r²SCAN gives AlCoPt (space group Pnma) (remark: doubtful) an E − E(C2/m) of 57.06 meV atom⁻¹.
r²SCAN predicts that Ag3Co4 (space group R-3m) has a cell parameter a of 2.679 Å, a unit-cell parameter c of 46.27 Å, a theoretical density of 9.691 g/cm³, an average nearest-neighbor distance ⟨dNN⟩ of 2.512 Å, a d_min(Ag–first shell) of 2.679 Å and a longest Ag bond length in the first coordination shell of 2.970 Å.
HSE predicts that K6Fe2O5 (space group Cm) (-0.8% uniaxial strain along [001]) (remark: doubtful: the cell may not be fully relaxed) has a cell parameter a of 6.919 Å, a cell length b of 11.50 Å, an average nearest-neighbor distance ⟨dNN⟩ of 2.232 Å, a d_min(O–first shell) of 1.848 Å, a longest O bond length in the first coordination shell of 1.887 Å and a mean ε_trans of 0.180 %.
HSE gives MgAg2SiS2Se2 (space group C2) a ΔEf of -0.7 eV/atom.
r²SCAN gives CoZnKH6 (space group P312) (at 15 GPa) (remark: doubtful: the cell's symmetry or starting geometry may have kept it from a lower structure) a cell volume per atom of 8 Å³/atom.
SevenNet-0 (machine-learned potential) gives CoCuAg (space group I4mm) (at 8 GPa) a cell volume per atom of 13 Å³/atom.
optB88-vdW gives NaP3O8 (space group C2/m) a calculated E_gap of 4.9 eV.
AK13 gives ilmenite-type MgSiO3 (-1.5% uniaxial strain along [1-100]) an electron effective mass m* of 0.47 m₀.
SevenNet-l3i5 (machine-learned potential) gives W5Si3 (space group I4/mcm) a cell volume per atom of 15 Å³/atom.
SCAN+rVV10 predicts that Cu2AgScF8 (space group I-4) (+3.6% biaxial strain in the (001) plane) has a largest on-site spin moment of 0.798 μ_B.
r²SCAN gives ordered PbGe0.25Si1.75 (space group P3m1) a DOS within ~0.4 eV of EF of 0.329 states/eV per atom.
LMBJ gives CdAg2GeSSe3 (space group Cm) (remark: doubtful) a direction-averaged hole mass mh (harmonic mean) of 0.464 m₀.
HSE06+D3(BJ) gives C22H14N2 (space group P21/c) (at 1 GPa) a cell volume per atom of 9 Å³/atom. Measurements on C22H14N2 (P21/c) at ambient pressure find a volume of 9.59 Å³/atom (293 K, diffraction).
GGA-PBEsol gives Fe2Co2Pd5Au3 (space group Cm) a magnetic moment per atom of 1.0 μ_B/atom.
PET-OMat-S+D3(BJ) (machine-learned potential) gives Cu2Mg2Sr3As4 (space group P-3m1) a VRH shear modulus G of 42.04 GPa, an E_VRH of 101.3 GPa, an elastic tensor component C11 of 125.2 GPa, an elastic tensor component C12 of 33.95 GPa, an elastic tensor component C13 of 28.85 GPa and an elastic tensor component C33 of 88.27 GPa.
PET-MAD-S 1.6 (machine-learned potential) predicts that MoTi3Si2 (space group Fmm2) has a VRH shear modulus G of 96.42 GPa, an E_VRH of 236.9 GPa, a Hill-averaged Poisson ratio of 0.228, a longitudinal wave speed cL in a polycrystal of 7.099 km/s, a vt (polycrystal) of 4.212 km/s and an elastic Debye temperature θD of 562.4 K.
HSE predicts that Cd4ZnS5 (space group I-4m2) (-1.6% biaxial strain in the (001) plane) has an energy at which optical absorption first reaches 10 per micrometre of 3.579 eV, a power reflection coefficient at 589 nm of 17.58 %, an optical constant n at 589 nm of 2.444, an optical constant n at 193 nm of 3.037 and an imaginary refractive index (193 nm) of 1.164.
GGA-PBEsol predicts that CaInCl6 (space group Fm-3m) has a lowest ω_opt(Γ) (< 0 if imaginary) of -27.94 cm-1.
r²SCAN gives BaPbNCl (space group Pmm2) (at 6 GPa) a cell volume per atom of 24 Å³/atom.
GGA-PBEsol predicts that HgKN3O6 (space group R3) has an elastic Debye temperature θD of 173.4 K.
HSE12 gives CoTaSi (space group F-43m) a calculated E_gap of 2.0 eV.
GGA-PBEsol gives ordered HfS0.5Se1.5 (space group P3m1) a calculated E_gap of 0.4 eV. In the lab, HfS0.5Se1.5 (alloy, P-3m1) shows a band gap of 1.35 eV (300 K, optical absorption edge).
r²SCAN+rVV10 gives C3H20Cl2N2O5Pt (space group P-1) (at 2 GPa) a calculated E_gap of 2.4 eV.
r²SCAN gives Cu2NiTi (space group P21/m) a cell volume per atom of 12 Å³/atom.
OFR2 gives AlB3N3As (space group Pm) (remark: doubtful: it includes the strain energy of another functional's geometry) a ΔEf of -0.6 eV/atom.
SOGGA gives ReV (space group P21/m) a ΔEf of -0.3 eV/atom.
PET-OMat-S (machine-learned potential) gives BiPd5 (space group Cmme) (+2.25% uniaxial strain along [100]) a cell volume per atom of 17 Å³/atom.
GGA-PBE predicts that ordered BaFe2P1.5Sb0.5 (space group Amm2) has a largest on-site spin moment of 0.000 μ_B.
r²SCAN+rVV10 predicts that defect pyrochlore SnPbO3 has a cell volume per atom of 15 Å³/atom. In experiments on it, the volume is 15.39 Å³/atom (diffraction).
TASK gives GaAl7P2As6 (space group Pm) (+2% biaxial strain in the (100) plane) a direction-averaged hole mass mh (harmonic mean) of 0.327 m₀.
r²SCAN+rVV10 predicts that La6Mn2InGaS14 (space group P3) (spins ferromagnetic) has a magnetic moment per atom of 0.4 μ_B/atom.
MS-PBEl predicts that ZrHf2Se6 (space group P-31m) (remark: doubtful: it includes the strain energy of another functional's geometry) has a ΔEf of -1.3 eV/atom.